Simulation summary

When chlorine incorporated on the sulfur sublattice (site 2 of 5) in S5SeTi3 (P3m1) (1 in 20) is calculated with r2SCAN+D3(BJ), the average DOS within approximately ±0.4 eV of the Fermi level is 0.223 states/eV per atom.

We ran r2SCAN+rVV10 on Ta substituting for W in WNb2 (P-3m1) (under +1% of biaxial strain in the (0001) plane ({111} on the underlying cubic axes), 1 in 9) and found that its substitutional energy is 0.05 eV.

As measured, PtSn4 (orthorhombic PtSn4, Ccce) has a work function of 4.7 eV (film, (010) face, photoemission secondary electron cut-off). We ran GGA-PBEsol on the (001) surface of PtSn4 (Ccce) (9.8 Å film) and found that its vacuum work function is 4.41 eV.

Measurements on NaI (Fm-3m) find a volume of 33.90 Å³/atom (diffraction). We ran GGA-PBE on sodium iodide (F-43m) and found that its average volume per atom is 45.8 Å3/atom.

When the (110) surface plane of NbRu3Ta2 (P4/mmm) (4.3 Å film) is calculated with GGA-PBE, the average DOS within approximately ±0.2 eV of the Fermi level is 1.177 states/eV per atom.

We ran LDA on Sn substituting for Sc in ScAl5N6 (R3) (1 in 4) and found that its unit cell dimension a is 5.504 Å, its lattice parameter c is 14.94 Å, its average of the 4 shortest interatomic distances from the doping site is 2.138 Å and its change in cell volume per atom is 1.085 %.

In the lab, Ni2Si (Pnma) shows a formation enthalpy of -132 kJ/mol (anti-PbCl2 type, low-temperature form, 298 K). We ran GGA-PBEsol on Ni2Si (Pnma) and found that its formation enthalpy is -0.63 eV/atom.

When a (100) film of AgCdLi2 (about 11 Å thick ({110} on the underlying cubic axes), with Cu for the outermost Ag) is calculated with GGA-PBEsol, the theoretical energy gap is 0.00 eV.